{"compound": "LuScH2Br4", "space_group": "P-6m2", "method": "rev-vdW-DF2", "cell volume per atom [Å3/atom]": 20}
{"compound": "NbSnPtTe6", "space_group": "R3", "method": "r2SCAN+rVV10", "cell volume per atom [Å3/atom]": 29}
{"compound": "CSi₇", "space_group": "R3̄m, #166", "method": "GGA-PBEsol", "cell volume per atom [Å3/atom]": 18}
{"compound": "MoNb₂P₅Ta₂", "space_group": "P6̄m2, #187", "system": "P-6m2 order with 7% unlike pairs", "method": "r²SCAN", "cell volume per atom [Å3/atom]": 16}
{"compound": "BaNbS₃", "space_group": "Pm3̄m, #221", "method": "r2SCAN+SOC", "cell volume per atom [Å3/atom]": 23}
{"compound": "Ag₄RuSc₅", "space_group": "P4/mmm, #123", "method": "MS1", "cell volume per atom [Å3/atom]": 19}
{"compound": "CdCs₄MgSn₂", "space_group": "Cm, #8", "method": "PET-OMAD-S (machine-learned potential)", "cell volume per atom [Å3/atom]": 44}
{"compound": "Ni3Ag", "space_group": "Pmm2", "method": "WC", "cell volume per atom [Å3/atom]": 12}
{"compound": "C₉Ca₉SeTe₂", "space_group": "P6̄2m, #189", "method": "SevenNet-l3i5 (machine-learned potential)", "cell volume per atom [Å3/atom]": 20}
{"compound": "InB3P3As", "space_group": "Cm", "system": "+1% biaxial strain in the (001) plane", "method": "r²SCAN", "cell volume per atom [Å3/atom]": 16}
{"compound": "CoCu3Ni4", "space_group": "P4/mmm", "method": "EAM (force field)", "cell volume per atom [Å3/atom]": 11}
{"compound": "CuAl2-type FeSn₂", "system": "-1.6% biaxial strain in the (001) plane", "method": "WC", "cell volume per atom [Å3/atom]": 18, "lab value": "unstrained FeSn2 (I4/mcm): volume 18.97 Å³/atom (diffraction)"}
{"compound": "Bi₂SnZn", "space_group": "Pmmn, #59", "system": "-1% uniaxial strain along [001]", "method": "GGA-PBEsol", "cell volume per atom [Å3/atom]": 27}
{"compound": "Al₃InSb₄", "space_group": "Fmmm, #69", "method": "CHGNet 0.3.0 (machine-learned potential)", "remark": "doubtful", "cell volume per atom [Å3/atom]": 26}
{"compound": "CuTiW₂", "space_group": "P4mm, #99", "method": "LAK", "remark": "doubtful: the pseudopotential, basis or grid may have caused an error", "cell volume per atom [Å3/atom]": 15}
{"compound": "NO₃Sr₂Ta", "space_group": "Immm, #71", "system": "at 8 GPa", "method": "r²SCAN", "cell volume per atom [Å3/atom]": 14}
{"compound": "BeMgMn₂Te₄", "space_group": "Cm, #8", "system": "+1.5% uniaxial strain along [010]", "method": "GGA-PBEsol", "cell volume per atom [Å3/atom]": 28}
{"compound": "In₂Ni₃", "space_group": "P3̄m1, #164", "method": "GGA-PBEsol", "cell volume per atom [Å3/atom]": 15}
{"compound": "O₈VW₃", "space_group": "Immm, #71", "method": "r²SCAN", "cell volume per atom [Å3/atom]": 11}
{"compound": "thoreaulite (O₆SnTa₂)", "system": "-4.5% biaxial strain in the (010) plane", "method": "HSE", "cell volume per atom [Å3/atom]": 12, "lab value": "unstrained O6SnTa2 (Cc): volume 12.85 Å³/atom (diffraction)"}
{"compound": "GeH₄", "space_group": "C2/c, #15", "method": "LDA", "remark": "doubtful: it relaxed to a cell whose proportions differ from the given one's by over 8%", "cell volume per atom [Å3/atom]": 10}
{"compound": "LiLuO2", "space_group": "I41/amd", "method": "r²SCAN", "cell volume per atom [Å3/atom]": 12}
{"compound": "Mo₂S₂Se₄W", "space_group": "Cm, #8", "system": "-1.2% biaxial strain in the (001) plane", "method": "HSE06+D3", "cell volume per atom [Å3/atom]": 19}
{"compound": "Mo₃W₄", "space_group": "R3̄m, #166", "system": "-1.2% biaxial strain in the (0001) plane", "method": "r²SCAN", "cell volume per atom [Å3/atom]": 16}
{"compound": "Cu₄SSb₄Se₃Te₄", "space_group": "Pm, #6", "system": "-1% biaxial strain in the (001) plane", "method": "rev-vdW-DF2", "cell volume per atom [Å3/atom]": 25}
{"compound": "ZrAuCuIn", "space_group": "F-43m", "method": "WC", "cell volume per atom [Å3/atom]": 18}
{"compound": "Cr8Os", "space_group": "I4/mmm", "method": "PET-OMat-S (machine-learned potential)", "cell volume per atom [Å3/atom]": 12}
{"compound": "Mo₈Ta", "space_group": "I4/mmm, #139", "system": "+0.5% biaxial strain in the (100) plane", "method": "r²SCAN", "cell volume per atom [Å3/atom]": 16}
{"compound": "Cd₃MgSe₃Te", "space_group": "Pmm2, #25", "system": "+1% biaxial strain in the (001) plane", "method": "SOGGA", "cell volume per atom [Å3/atom]": 23}
{"compound": "La2CuSi2", "space_group": "C2/m", "method": "PET-OMAD-S (machine-learned potential)", "cell volume per atom [Å3/atom]": 22}
{"compound": "CdS₂Se₃Zn₄", "space_group": "Imm2, #44", "system": "-2% biaxial strain in the (100) plane", "method": "r²SCAN", "cell volume per atom [Å3/atom]": 22}
{"compound": "Fe2WCSn", "space_group": "P4/mmm", "system": "-1% biaxial strain in the (001) plane", "method": "r2SCAN+rVV10", "cell volume per atom [Å3/atom]": 13}